First-principles data

With HSEsol, we obtain for Hg2Cd2ZnSe5 in I-4m2 a cell volume per atom of 26.9 Å³/atom. With r²SCAN, we obtain for tetragonal Sm$_2$ErGa$_2$ in No. 127 a cell volume per atom of 26.0 Å³/atom. Calculations on V2AlSe in P63/mmc (no spin) with r²SCAN yield a cell volume per atom of 15.0 Å³/atom. Calculations on orthorhombic CuNiPdO$_4$ in No. 74 with r²SCAN+U yield a cell volume per atom of 10.7 Å³/atom. Calculations on tetragonal ZrAgZn in No. 129 with r²SCAN yield a cell volume per atom of 17.9 Å³/atom. With r²SCAN, we obtain for orthorhombic ZnAlAsSe in No. 31 a cell volume per atom of 22.8 Å³/atom. With r²SCAN, we obtain for BaPdBi in P-6m2 a cell volume per atom of 31.8 Å³/atom. Calculations on Ca7TiN6 in Ibam with r²SCAN yield a cell volume per atom of 16.4 Å³/atom. Calculations on Ba8Zn7Tc(CO3)8F16 in P-6 with r²SCAN yield a cell volume per atom of 12.7 Å³/atom. With r²SCAN, we obtain for orthorhombic BaGa$_2$Se$_4$ in No. 66 a cell volume per atom of 29.5 Å³/atom. Calculations on orthorhombic Zr$_2$Be$_2$Zn in No. 65 with r²SCAN yield a cell volume per atom of 15.5 Å³/atom. Calculations on orthorhombic LaAsTe in No. 62 with r²SCANh yield a cell volume per atom of 28.8 Å³/atom. In experiments on it, the volume is 28.05 Å³/atom (153 K, diffraction). With r²SCAN, we obtain for trigonal Co$_2$Ni$_2$Cu in No. 164 a cell volume per atom of 10.8 Å³/atom. Calculations on rhombohedral Li$_2$Ta$_4$O$_{11}$ in No. 167 with r²SCAN+rVV10 yield a cell volume per atom of 11.9 Å³/atom. With r²SCAN, we obtain for orthorhombic HgCd$_3$O$_4$ in No. 31 a cell volume per atom of 16.6 Å³/atom. Calculations on trigonal Mg$_2$Ga$_2$Se$_5$ in No. 164 with r²SCAN+rVV10 yield a cell volume per atom of 23.2 Å³/atom.